First-principles data

Calculations on NaBF₄ in Cc with DFT-PBE yield an atomic volume of 22.4 Å3/atom. In experiments on NaBF4 (Cmcm), the volume is 12.11 Å³/atom (diffraction).

With DFT-PBE, we obtain for CuSn2P2 in R-3m an atomic volume of 20.4 Å3/atom.

With DFT (r2SCAN), we obtain for TiU₂O₆ in P2/c an atomic volume of 12.6 Å3/atom.

Calculations on Co₃CaO₄ in Pnma with r²SCAN+U yield an atomic volume of 13.0 Å3/atom.

Calculations on KAsSe₂ in Cc with DFT-PBE yield an atomic volume of 34.3 Å3/atom. As measured, KAsSe2 (P1) has a volume of 30.79 Å³/atom (diffraction).

With r²SCAN+D4, we obtain for TeCl in C2/m an atomic volume of 30.0 Å3/atom.

Calculations on CuLuSb₂ in P4/nmm with DFT (r2SCAN) yield an atomic volume of 22.1 Å3/atom.

Calculations on MoAcO₃ in R3̄c with DFT (r2SCAN) yield an atomic volume of 13.7 Å3/atom.

Calculations on ZnFe₃ in P6₃/mmc with DFT (r2SCAN) yield an atomic volume of 12.2 Å3/atom.

With DFT (r2SCAN), we obtain for Ni₉Ti₂Hf in R3m an atomic volume of 11.8 Å3/atom.

Calculations on Os₅WNb₂ in Cmmm with DFT (r2SCAN) yield an atomic volume of 15.3 Å3/atom.

Calculations on Ca₂PF in Pmmn with DFT (r2SCAN) yield an atomic volume of 21.2 Å3/atom.

With DFT (r2SCAN), we obtain for Na4CdS3 in Imm2 an atomic volume of 24.4 Å3/atom.

Calculations on FeNa₂KF₆ in C2/m with r²SCAN+U yield an atomic volume of 16.4 Å3/atom.

With DFT-PBEsol, we obtain for ZnIr₂Co in P6̄m2 an atomic volume of 13.1 Å3/atom.

Calculations on Al₃Ni₂La in Cmcm with DFT-PBE yield an atomic volume of 17.2 Å3/atom. Measurements on Al3Ni2La (Cmcm) find a volume of 17.06 Å³/atom (diffraction).